Calculated properties

| crystal | space group | system | method | volume [Å^3/atom] | lab value |
|---|---|---|---|---|---|
| c-elemental silicon | - | at a pressure of 2 GPa | PET-OMAD-S (machine-learned potential) | 19.6 | Si (Fd-3m) at ambient pressure: volume = 20.02 Å³/atom (diffraction) |
| Cd3HgS4 | Cm | - | DFT-PBE | 26.5 | - |